{"compound": "CuPt-type In0.5Al0.5P", "system": "at p = 2 GPa", "method": "r²SCAN", "V/N [Å³ per atom]": 22.4}
{"compound": "wolframite TaInO4", "method": "AM05", "calculated direct gap E_g,dir [eV]": 3.800}
{"compound": "Mo2Zr3TiC3", "space_group": "P3m1, #156", "method": "MACE-MPA-0 (machine-learned potential)", "lowest zone-centre optic mode frequency (negative when imaginary) [cm-1]": 30.91}
{"compound": "LaN", "space_group": "Fddd, #70", "system": "using the LaO cell parameters", "method": "HSE", "remark": "doubtful: the average over energy may be far from the value at the Fermi level itself, and can even change the other way", "average DOS within approximately ±0.4 eV of the Fermi level [states/eV per atom]": 0.196}
{"compound": "ordered Ge0.75Si0.25", "space_group": "P-4m2, #115", "method": "mBJ", "calculated direct gap E_g,dir [eV]": 1.224}
{"compound": "AlGa2ZnBa", "space_group": "I-4m2, #119", "system": "uniaxial strain ∥ [001]: -2%", "method": "PET-MAD-S 1.6 (machine-learned potential)", "remark": "without LO-TO splitting", "highest phonon wavenumber at q = 0 (without LO–TO splitting) [cm-1]": 261}
{"compound": "Hg3K3Rb3Te2Se", "space_group": "Imm2, #44", "method": "BEEF-vdW", "calculated band gap E_g [eV]": 1.85}
{"compound": "Ba8Sb3P", "space_group": "Amm2", "method": "r2SCAN+SOC", "heat of formation [eV per atom]": -1.04}
{"compound": "EuGe2-type BaSi2", "system": "at p = 2 GPa", "method": "GGA-PBEsol", "average DOS within approximately ±0.2 eV of the Fermi level [states/eV per atom]": 0.382, "isotropic shear modulus μ (Hill approximation) [GPa]": 43.50, "E_VRH [GPa]": 107.3, "C11 [GPa]": 134.7, "C12 [GPa]": 45.18, "C13 [GPa]": 42.03}
{"compound": "Mn3Pt", "space_group": "Pm-3m", "system": "+3% biaxial strain in the (110) plane, other dimensions held", "measured": "Mn3Pt (Pm-3m): ordered moment 3 μB (for Mn, give or take 0.3, at 77 K, by neutron diffraction, on a powder)", "method": "HSE", "average DOS within approximately ±0.2 eV of the Fermi level [states/eV per atom]": 0.351, "near-E_F spin polarization [%]": -32.10, "largest atomic spin magnetic moment [μB]": 3.903}
{"compound": "ordered Sn0.25Si0.75", "space_group": "Cmcm, #63", "method": "r2SCAN0", "calculated direct gap E_g,dir [eV]": 1.758}
{"compound": "WTiSi", "space_group": "P4/nmm, #129", "method": "RPA@r2SCAN", "heat of formation [eV per atom]": -0.35}
{"compound": "Al3In2P4Sb", "space_group": "R3m, #160", "method": "HSE", "unit-cell edge length a [angstrom]": 4.085, "c-axis lattice parameter [angstrom]": 50.21, "D_calc [g/cm³]": 3.818, "average nearest-neighbor distance ⟨d_NN⟩ [angstrom]": 2.454, "smallest first-neighbour distance of aluminum [angstrom]": 2.360, "longest center-to-vertex distance in the Al coordination polyhedron [angstrom]": 2.654}
{"compound": "AlSc2YN4", "space_group": "Cmmm, #65", "system": "+3.6% equibiaxial strain in (010)", "method": "rSCAN", "calculated band gap E_g [eV]": 0.66}
{"compound": "VHfN2", "space_group": "P-6, #174", "system": "using the NbVN2 cell parameters", "method": "GGA-PBEsol", "resistivity ρ at 300 K [μΩ·cm]": 37.3}
{"compound": "Ag2CsBr3", "space_group": "Immm, #71", "system": "using the CsAg2Cl3 cell parameters", "method": "HSE", "remark": "without LO-TO splitting", "highest phonon wavenumber at q = 0 (without LO–TO splitting) [cm-1]": 178}
{"compound": "NbCrBa2SO5", "space_group": "I4mm, #107", "method": "WC", "remark": "not the ground state", "magnetization M [μ_B/atom]": 0.30}
{"compound": "Al3AsSb2", "space_group": "Pmm2", "method": "GGA-PBEsol", "average electron effective mass [mₑ]": 0.15}
{"compound": "Ga3InTe2Se2", "space_group": "R3m, #160", "method": "PET-OMat-S+D3(BJ) (machine-learned potential)", "remark": "without LO-TO splitting", "highest phonon wavenumber at q = 0 (without LO–TO splitting) [cm-1]": 280}
{"compound": "TlK2PO4", "space_group": "Imm2, #44", "method": "r²SCAN", "remark": "doubtful", "average electron effective mass [mₑ]": 1.13}
{"compound": "Cu7Ag", "space_group": "P4/mmm, #123", "method": "GGA-PBEsol", "remark": "without LO-TO splitting", "highest phonon wavenumber at q = 0 (without LO–TO splitting) [cm-1]": 255}
{"compound": "ZnS", "space_group": "R3m, #160", "measured": "ZnS (P63mc): volume 19.81 Å³/atom (diffraction)", "method": "HSE", "V/N [Å³ per atom]": 20.0}
{"compound": "AuBaGe2", "space_group": "R-3m, #166", "method": "r²SCAN", "resistivity ρ at 300 K [μΩ·cm]": 32.0}
{"compound": "SbAsTe2Se", "space_group": "Cm, #8", "method": "rVV10", "Γ-point frequency of the computational cell's topmost phonon branch [cm-1]": 204.8, "excess enthalpy over a mechanical mixture of C2/m SbAsTe3 and C2/m SbAsSe3 [meV/atom]": -1.705}
{"compound": "YSc5AlN7", "space_group": "R3m", "system": "-3% uniaxial strain along [1-100]", "method": "r2SCAN+D3(BJ)", "total energy per atom referenced to zero strain [meV/atom]": 12.29, "uniaxial stress (tension positive) [GPa]": -11.83}
{"compound": "Hg4CdSTe4", "space_group": "Imm2, #44", "system": "using the MgHg4STe4 cell parameters", "method": "PET-MAD-S 1.6 (machine-learned potential)", "remark": "without LO-TO splitting", "highest phonon wavenumber at q = 0 (without LO–TO splitting) [cm-1]": 232}
{"compound": "GaIn2AsSb2", "space_group": "P-4m2, #115", "system": "at p = 8 GPa", "method": "GGA-PBEsol", "V/N [Å³ per atom]": 26.9}
{"compound": "Mg3N2", "space_group": "P63/mmc, #194", "system": "-1.5% equibiaxial strain in (0001)", "method": "DFT-LDA", "remark": "without LO-TO splitting", "highest phonon wavenumber at q = 0 (without LO–TO splitting) [cm-1]": 702}
{"compound": "RbBrF2", "space_group": "P63/mmc", "system": "+1% biaxial strain in the (0001) plane", "method": "DFT-LDA", "calculated band gap E_g [eV]": 2.79}
{"compound": "Au4PdY", "space_group": "F-43m, #216", "method": "HSE", "heat of formation [eV per atom]": -0.53}
{"compound": "SrCaMo2O8", "space_group": "I-4", "method": "r²SCAN", "static k value": 10.4}
{"compound": "InB3Sb4", "space_group": "R3m, #160", "system": "at p = 10 GPa", "method": "PBEsol+SOC", "calculated band gap E_g [eV]": 0.00}